Calculated properties

| Crystal | Symmetry | Case | measured | Method | Remark | Result |
|---|---|---|---|---|---|---|
| orthorhombic BiTaO4 | Pnc2 | point defect Va(O) (q = 0) (3-fold site), 24 atoms/cell | undoped BiTaO4 (P-1): band gap 3.06 eV (powder, UV-vis diffuse reflectance) | SCAN | - | calculated widest gap near the Fermi level 1.616 eV; calculated gap between filled and empty levels 1.506 eV |
| monoclinic W2Nb2V3CrC6 | Pm | - | - | MACE-MPA-0 (machine-learned potential) | - | highest zone-centre vibration of the computed cell 601.8 cm⁻¹; energy of mixing from WNbV2C3 and WNbCr2C3 in the R3m structure -9.766 meV/atom |
| monoclinic ordered Mg0.5Zn1.5SnO4 | C2/m | point defect Va(Sn) (q = 0), 28-atom simulation cell, with respect to the elemental phases | - | mBEEF | doubtful: it includes the strain energy of another functional's geometry | formation energy 9.74 eV |
| PuOs2Si2 | I4/mmm | (100) surface, 4.1 Å film | - | PBEsol | doubtful: the result may have an error that comes from the set-up or the analysis | largest spin moment on one atom 4.583 μB |
| orthorhombic Cr2B | - | (010) surface, 5.5 Å thick layer | Cr2B (Fddd): work function 2.46 eV (extrapolated to 0 K from linear high-temperature dependence) | LDA | - | work function 4.03 eV |
| tetragonal ScHfRhZn | P4mm | (110) surface, 9.1 Å thick layer | - | PET-OMat-S (machine-learned potential) | - | surface energy 1.39 J/m2 |
| wolframite-type NiMoO4 | P2/c | Au substituting for Mo, 1 in 4 | - | TM | not the ground state | net spin moment of the cell 7 μB; largest spin moment on one atom 1.546 μB |
| InAs | - | point defect Nb(In), Nb doping level: 6.25% | - | HSE06 | - | calculated gap between filled and empty levels 0.361 eV; net spin moment of the cell 2 μB; largest spin moment on one atom 1.358 μB |
| tetragonal BaIn2O4 | I41/amd | point defect P(O), 1/16 substitution | - | r2SCAN | - | lattice constant a 6.851 Å; lattice constant c 9.805 Å; mean distance from the doped site to its 4 nearest neighbours 2.693 Å; change in volume per atom 1.875 % |
| orthorhombic Hf2AlSi2 | Immm | point defect Va(Si) (q = 0), 30-atom simulation cell, with respect to the elemental phases | - | PET-MAD-S 1.6 (machine-learned potential) | - | formation energy 1.46 eV |
| orthorhombic Ca4Al3Si | Pmm2 | point defect Ga(Si), 1/4 substitution | - | LDA | doubtful: it includes the strain energy of another functional's geometry | substitution energy 0.29 eV |
| CaZnIn4 | - | (110) thin film, thickness t ≈ 13 Å (ordered-cell indices), Sr substitution at the outermost Ca sites | - | HSE06 | - | calculated band gap 0.00 eV |
| orthorhombic Ni3V2O8 | Cmce | point defect Al(V), 1/4 substitution | - | PBEsol | - | substitution energy 1.12 eV |
| orthorhombic ordered K0.5Rb0.5AgO2 | Amm2 | - | - | r2SCAN | - | volume 20.0 Å³/atom |
| Sc3S4 | Cmmm | - | - | HSE12s | - | density of states within about 0.4 eV of the Fermi level 0.224 states/eV per atom |
| tetragonal La4Y4BiSb3 | I4mm | - | - | PBEsol | - | longitudinal speed of sound in a polycrystal 3.878 km/s; transverse speed of sound in a polycrystal 2.153 km/s; elastic Debye temperature 228.8 K |
| hexagonal TaWC2 | P-6m2 | (11-20) surface, 4.4 Å thick layer | - | HSEsol | doubtful: it includes the strain energy of another functional's geometry | surface energy 3.71 J/m2 |
| V2OF4 | C2/c | - | - | vdW-DF2 | - | largest spin moment on one atom 1.911 μB |
| rhombohedral IrRh | R-3m | point defect C(i) (q = 0), 32 atoms/cell | - | HSE06 | - | density of states within about 0.4 eV of the Fermi level 0.830 states/eV per atom |
| Ta4VMo | - | (110) thin film, with a thickness of about 9 Å | - | HSE06 | - | density of states within about 0.2 eV of the Fermi level 0.746 states/eV per atom |
| rhombohedral HfCoNiSi3 | R3m | - | - | HSE06 | - | density of states within about 0.4 eV of the Fermi level 0.275 states/eV per atom |
| monoclinic Ag8Cu | C2/m | - | - | PBEsol | - | formation energy 0.03 eV/atom |
| TaNb2Mo3 | Amm2 | (010) surface, 9.6 Å film | - | HSEsol | - | calculated band gap 0.00 eV |
| monoclinic Ag2SiTe3 | Cc | - | - | r2SCAN+D3(BJ)-ATM | - | hole mass (harmonic mean over directions) 0.217 m_e |